Calculated properties

Task: estimate the MACE-MPA-0 (machine-learned potential) result for InGaScAlO6 (space group Cm) (+2.4% biaxial strain in the (001) plane).
Answer: atomic volume 12.6 Å³/atom

Task: estimate the PBEsol result for Ga$_3$PAs$_2$ (space group No. 8) (remark: doubtful: it includes the strain energy of another functional's geometry).
Answer: total energy with respect to the Imm2-ordered phase 1.788 meV/atom

Task: estimate the mBJ result for ordered Cd$_2$Ge$_{0.5}$Si$_{0.5}$O$_4$ (space group No. 156).
Answer: harmonic mean of the directional hole effective masses 1.775 m_e

Task: estimate the PBE+D3(BJ) result for Mg7PbSe6Te2 (space group Amm2) (+2.4% uniaxial strain along [001]).
Answer: calculated energy gap 1.83 eV

In experiments on CrN (Fm-3m), the volume is 8.92 Å³/atom (diffraction).
Task: estimate the PBE result for rock-salt chromium(III) nitride (remark: not the ground state).
Answer: atomic volume 8.9 Å³/atom

Q: What does PBEsol give for ZrSrO$_2$ (space group No. 160)?
A: The atomic volume is 18.7 Å³/atom.

Task: estimate the PBE result for ordered W$_{0.5}$Mo$_{0.5}$Ru$_3$ (space group No. 187) (biaxially strained by -3% in the (11$\bar{2}$0) plane).
Answer: atomic volume 13.8 Å³/atom

Q: What does PET-OMAD-S (machine-learned potential) give for In$_3$YN$_4$ (space group No. 221)?
A: The G$_{VRH}$ is 100.2 GPa, the VRH-averaged elastic modulus E is 248.3 GPa, the second-order elastic constant C$_{11}$ is 277.9 GPa, the second-order elastic constant C$_{12}$ is 98.98 GPa and the second-order elastic constant C$_{44}$ is 108.1 GPa.

Task: estimate the PW91 result for a sheet of WMoS2Se2.
Answer: CBM depth below vacuum 4.04 eV

Task: estimate the LDA result for a sheet of Zr2TaTiSe8.
Answer: calculated energy gap 0.00 eV

Task: estimate the HSE06 result for NiFeTiO5 (space group Amm2).
Answer: highest spin moment of any atom 2.073 μ_B

Q: What does PBEsol give for Au$_3$InO$_2$ (space group No. 51)?
A: The mean density of states in a window of roughly ±0.4 eV centred on E$_F$ is 0.207 states/eV per atom.

Q: What does PBEsol give for PbSi$_7$C$_8$ (space group No. 160) (+1% biaxial (0001) strain at constant perpendicular cell length)?
A: The strain energy E$_s$ is 3.378 meV/atom and the direction-averaged in-plane stress σ$_{ip}$ (positive for tension) is 5.046 GPa.

Q: What does PBE give for ordered CsSnCl$_{1.5}$I$_{1.5}$ (space group No. 115)?
A: The electron effective mass is 0.24 m_e.

Q: What does PBEsol give for ZrHfCN (space group No. 160) (biaxially strained by -1.5% in the (0001) plane)?
A: The atomic volume is 11.8 Å³/atom.

Q: What does PBE give for ordered TiS$_{0.2}$SeTe$_{0.8}$ (space group No. 156) (remark: doubtful: the average over energy may be far from the value at the Fermi level itself, and can even change the other way)?
A: The mean density of states in a window of roughly ±0.4 eV centred on E$_F$ is 0.425 states/eV per atom.